Computed values

Task: estimate the r²SCAN+D3(BJ) result for HBr phase III (+2.4% biaxial strain in the (001) plane).
Answer: lattice parameter b 5.370 angstrom, density 2.968 g/cm3, avg. NN distance r_NN 1.450 angstrom, shortest bond length from Br to its first coordination sphere 1.450 angstrom, longest Br bond length in the first coordination shell 1.450 angstrom and strain along the (001) plane normal -1.703 %
When HBr (Cmc21) is measured, a = 6.12, b = 5.44, c = 5.614 Å (diffraction, on the paper's own axes). When unstrained HBr (cubic, Fm-3m) is measured, the density is 2.78 g/cm³ (100 K).

Task: estimate the TPSS result for hexagonal ordered In0.5Al0.5Sb (P6_3mc, No. 186).
Answer: D(E) averaged from about 0.2 eV below to about 0.2 eV above E_F 0.326 states/eV per atom